formula; space group; system; method; remark; result; measured
YScInN3; C2; Cd substituting for In (site 1 of 2), 1 in 6; LDA; doubtful: it includes the strain energy of another functional's geometry; substitution energy 1.62 eV; -
InGaZnO4 (indium gallium zinc oxide); R3m, no. 160; point defect Bi_In, 1 in 4; HSE; -; "computed widest gap near the Fermi level 2.299 eV; computed gap between filled and empty levels 2.299 eV"; undoped InGaZnO4 (R-3m): band gap 3.27 eV (powder, optical gap)
Hf3Zr3Zn2O2 (hafnium zirconium zinc oxide); Cm, no. 8; -; r²SCAN; -; "mean distance from Zr to its 2 nearest neighbours 2.285 Å; mean distance from Hf to its 2 nearest neighbours 2.261 Å"; -
MnAl; Pm-3m; -; rSCAN; -; computed band gap 0.00 eV; -